DFT results

[r²SCAN] IrNi2AgO6 [R3] (remark: doubtful): volume = 10.6 Å³ per atom
[MACE-MPA-0 (machine-learned potential)] Ta8NbV5 [No. 6]: volume = 16.5 Å³ per atom
[r²SCAN] Nb3HfO8 [No. 47], ε_[100] = -1%, uniaxial: volume = 12.0 Å³ per atom
[BEEF-vdW] Ru [No. 166]: volume = 13.9 Å³ per atom [lab value: Ru (P63/mmc): volume = 13.57 Å³/atom (diffraction)]
[PET-OMAD-S (machine-learned potential)] ordered Cd0.8Mg0.2S0.8Te0.2 [No. 44]: volume = 26.0 Å³ per atom
[r²SCAN] Ru2Cu7Al3 [No. 119], under biaxial strain of +3% in the (001) plane: volume = 12.6 Å³ per atom
[r²SCAN] ZrAu5Ag2 [No. 139]: volume = 18.0 Å³ per atom
[PBEsol] Pd3Pt3Ge8 [No. 6], ordered, space group Pm, 75% unlike pairs: volume = 17.3 Å³ per atom
[r2SCAN+rVV10] SnTaPt2Se8 [No. 10]: volume = 23.5 Å³ per atom
[r²SCAN] YLuIn2O6 [P-3m1]: volume = 14.0 Å³ per atom
[PBEsol] MgBe3Se4 [No. 215], under biaxial strain of -1.5% in the (001) plane: volume = 18.8 Å³ per atom
[PET-OMAD-S (machine-learned potential)] Lu3AlO6 [No. 36]: volume = 12.4 Å³ per atom
[PET-OMat-S (machine-learned potential)] Ni4GaSn2Sb [No. 139]: volume = 17.3 Å³ per atom
[PBEsol] Pb2CGe [R3m], -0.75% uniaxial strain along [0001]: volume = 24.5 Å³ per atom
[PBEsol] Au6Si2O7 [No. 13]: volume = 13.8 Å³ per atom
[rev-vdW-DF2] OsC4O4 [No. 72]: volume = 15.5 Å³ per atom [lab value: OsC4O4 (P21/c): volume = 15.84 Å³/atom (diffraction)]
[r2SCAN+rVV10] Ba2CoO2Cl2 [No. 139]: volume = 19.7 Å³ per atom
[r2SCAN+D3(BJ)] C2H9N4O4P [Cc], at 2 GPa: volume = 8.1 Å³ per atom [lab value: C2H9N4O4P (Cc) at ambient pressure: volume = 9.31 Å³/atom (293 K, diffraction)]
[rev-vdW-DF2] 2H-NbS2, ε_[1-100] = +1.5%, uniaxial: volume = 19.0 Å³ per atom
[rev-vdW-DF2] NbWS2Se2 [No. 6], under biaxial strain of +1.6% in the (001) plane: volume = 20.4 Å³ per atom
[rVV10] C4H10O [P1], at 6 GPa: volume = 5.9 Å³ per atom [lab value: C4H10O (P1) at ambient pressure: volume = 7.99 Å³/atom (110 K, diffraction)]
[PBEsol] CeN [Fm-3m], -1% biaxial strain in the (111) plane: volume = 15.4 Å³ per atom [lab value: unstrained CeN (Fm-3m): volume = 15.73 Å³/atom (diffraction)]
[r²SCAN] Rh2CoPtAl4 [No. 166], under biaxial strain of +1% in the (0001) plane (remark: doubtful): volume = 13.4 Å³ per atom
[HSE06+D3] C6H12N2O8 [No. 2], P = 6 GPa: volume = 7.0 Å³ per atom [lab value: C6H12N2O8 (P-1) at ambient pressure: volume = 8.99 Å³/atom (120 K, diffraction)]